Calculated properties

Q: What does PET-OMat-S (machine-learned potential) give for AgLiCuS2 [I-4m2]?
A: The volume is 16.6 Å³/atom.

Q: What does GGA-PBEsol give for Ta2O5 [Pmmn] (+1.5% biaxial strain in the (001) plane)?
A: The mean electron mass is 0.41 m_e.

In the lab, InSb (F-43m) shows a shear modulus of 22.1 GPa (isotropic average of measured elastic constants). In the lab, InSb (zincblende, F-43m) shows a Young's modulus of 61.9 GPa (isotropic polycrystal average).
Task: estimate the PET-MAD-S 1.6+D3(BJ) (machine-learned potential) result for wurtzite InSb.
Answer: shear modulus (Hill average) 20.35 GPa, Young's modulus (Hill average) 53.08 GPa, elastic constant C11 75.10 GPa, elastic constant C12 34.39 GPa, elastic constant C13 24.86 GPa and elastic constant C33 88.76 GPa

Task: estimate the MS2 result for cubic PbRbI₃ [Pm-3m, no. 221].
Answer: mean electron mass 0.16 m_e

In experiments on unstrained Ge3Bi2Te6 (R3m), the density is 7.15 g/cm³ (directly measured density). In experiments on unstrained Ge3Bi2Te6 (R3m), a = 4.273 Å (powder X-ray diffraction).
Q: What does rev-vdW-DF2 give for Ge3Bi2Te6 [R3m] (-0.8% biaxial strain in the (0001) plane)?
A: The lattice constant a is 4.243 Å, the lattice constant c is 64.48 Å, the density is 6.943 g/cm³, the mean distance to the nearest neighbour is 2.955 Å, the shortest distance from Te to its first shell of neighbours is 2.830 Å and the longest distance from Te to its first shell of neighbours is 3.267 Å.

Q: What does GGA-PBE give for Zn₃SeTe₂ [Imm2, no. 44] (remark: doubtful: it includes the strain energy of another functional's geometry)?
A: The energy of formation is -0.61 eV/atom.

Measurements on Co0.5Mn0.5B (alloy, Pnma) find a saturation moment per atom of 0.4245 μB (VSM).
Q: What does WC give for CoMnB₂ [Pmn2₁, no. 31]?
A: The net moment is 0.49 μB/atom.

Task: estimate the PET-OMAD-S (machine-learned potential) result for Hf₃N₂S₃ [P-62m, no. 189].
Answer: lowest optical phonon at the zone centre (negative if imaginary) -161.6 cm⁻¹

Task: estimate the PET-MAD-S 1.6 (machine-learned potential) result for La2PdCuSb4 [P-4m2] (-1.5% biaxial strain in the (001) plane).
Answer: volume 25.0 Å³/atom

Task: estimate the SevenNet-0 (machine-learned potential) result for CuCoSbP [P3m1, no. 156].
Answer: energy of formation -0.18 eV/atom

Q: What does r²SCAN give for HfZr3S8 [Pmmm] (remark: doubtful: it includes the strain energy of another functional's geometry)?
A: The energy of formation is -1.50 eV/atom.

Task: estimate the PET-OMat-S (machine-learned potential) result for PbMnCa [P4/nmm, no. 129] (remark: not the ground state).
Answer: elastic constant C44 24.98 GPa, Poisson's ratio (Hill average) 0.254, longitudinal speed of sound in a polycrystal 3.376 km/s, transverse speed of sound in a polycrystal 1.938 km/s and elastic Debye temperature 215.7 K

Task: estimate the GGA-PBE result for FeCoB2 [Amm2] (+4.5% shear strain between [001] and [100]).
Answer: mean distance to the nearest neighbour 1.955 Å, shortest distance from B to its first shell of neighbours 1.812 Å and longest distance from B to its first shell of neighbours 1.861 Å

Q: What does r2SCAN+rVV10 give for Fe₂SeTe [P4mm, no. 99] ((001) in-plane biaxial strain of -3.6%)?
A: The net moment is 1.17 μB/atom.

Measurements on WO3 (P21/c) find a volume of 13.24 Å³/atom (diffraction).
Q: What does GGA-PBE give for ReO3-type WO₃?
A: The volume is 14.0 Å³/atom.

Q: What does PBE+D3(BJ) give for W₃TaS₂Se₆ [Pm, no. 6]?
A: The shortest distance from S to its first shell of neighbours is 2.425 Å and the longest distance from S to its first shell of neighbours is 2.426 Å.

Task: estimate the GGA-PBEsol result for Li₂Na₂OSe [R3m, no. 160].
Answer: volume 16.5 Å³/atom

Q: What does GGA-PBE give for alpha-WC?
A: The lowest optical phonon at the zone centre (negative if imaginary) is 565.0 cm⁻¹.

Q: What does PET-OMat-S (machine-learned potential) give for TaWMo2N4 [P3m1]?
A: The shear modulus (Hill average) is 207.8 GPa, the Young's modulus (Hill average) is 519.8 GPa, the elastic constant C11 is 602.1 GPa, the elastic constant C12 is 244.7 GPa, the elastic constant C13 is 179.1 GPa and the elastic constant C33 is 716.7 GPa.

Task: estimate the GGA-PBE result for Mg₅S₂Se₂Te [R3m, no. 160].
Answer: hole mass (harmonic mean over directions) 0.491 m_e

Q: What does GGA-PBE give for Mn₇NaO₇F [P3m1, no. 156] (uniaxial strain ∥ [0001]: +0.8%) (remark: not the ground state)?
A: The mean transverse strain is -0.272 %.

Q: What does GGA-PBEsol give for GeSb₂Te₄ [I-4m2, no. 119] (P = 2 GPa)?
A: The volume is 29.5 Å³/atom.

Task: estimate the SevenNet-0 (machine-learned potential) result for TiSnBa₂O₆ [Fm-3m, no. 225].
Answer: energy relative to the P4mm structure 3.30 meV/atom

Q: What does CHGNet 0.3.0 (machine-learned potential) give for Cd₄YPO₄ [P4/mmm, no. 123] ((001) in-plane biaxial strain of +0.8%)?
A: The volume is 16.9 Å³/atom.

Q: What does vdW-DF-cx give for LiZnNbO4 [P4122] (+0.8% uniaxial strain along [001])?
A: The mean electron mass is 0.92 m_e.

Task: estimate the GGA-PBE result for Ga₄InP₄Sb [R3m, no. 160].
Answer: calculated band gap 0.00 eV

Q: What does GGA-PBEsol give for ZrLu [Cm, no. 8] (uniaxial strain ∥ [010]: -1.6%)?
A: The volume is 24.4 Å³/atom.

Task: estimate the MACE-MPA-0+D3(BJ) (machine-learned potential) result for GaIn₃P₃As [Imm2, no. 44] (Imm2 chemical order, 42% hetero-pairs).
Answer: volume 25.1 Å³/atom

Task: estimate the GGA-PBE result for ZrCd2 [I4/mmm] (-3% biaxial strain in the (001) plane).
Answer: volume 21.4 Å³/atom

Q: What does GGA-PBEsol give for ZnBeS₂ [R3m, no. 160] ((0001) in-plane biaxial strain of +1%) (remark: without LO-TO splitting)?
A: The top optical phonon is 572 cm-1.

Q: What does GGA-PBE give for Al₂Co₁₃Er₃ [R-3m, no. 166]?
A: The volume is 13.7 Å³/atom.

Q: What does GGA-PBE give for Ag₃LiCl₄ [C2/m, no. 12]?
A: The mean distance from the Cl site to its 6 nearest neighbours is 2.761 Å.